Task: estimate the DFT (LDA) result for cubic palladium(II) fluoride in Fm3̄m, No. 225.
Answer: formation enthalpy -0.97 eV per atom
As measured, PdF2 (P42/mnm) has a formation enthalpy of -495 kJ/mol (at 298 K, by solution calorimetry).

Q: What does hybrid DFT (HSE06) give for tetragonal Sc₂FeAl₄Ga₂ in I4/mmm, No. 139?
A: The formation enthalpy is -0.35 eV per atom.

Task: estimate the r²SCAN+D3(BJ) result for orthorhombic C₄H₁₁NO₂S in Pmn2₁, No. 31.
Answer: formation enthalpy -0.41 eV per atom

Task: estimate the PET-OMAD-S (machine-learned potential) result for orthorhombic Na₂AgP in Cmcm, No. 63.
Answer: formation enthalpy -0.33 eV per atom

Q: What does DFT (PBEsol) give for Ga5AlN3As3 in P3m1?
A: The formation enthalpy is -0.24 eV per atom.

Task: estimate the DFT (r2SCAN) result for orthorhombic Nb₂C₃ in Cmcm, No. 63.
Answer: formation enthalpy 0.26 eV per atom

Q: What does r²SCAN+rVV10 give for tetragonal SrNiGe₃ in I4mm, No. 107 (remark: doubtful: it includes the strain energy of another functional's geometry)?
A: The formation enthalpy is -0.49 eV per atom.

Task: estimate the DFT (PBEsol) result for ZrAuPb in Pnma.
Answer: formation enthalpy -0.26 eV per atom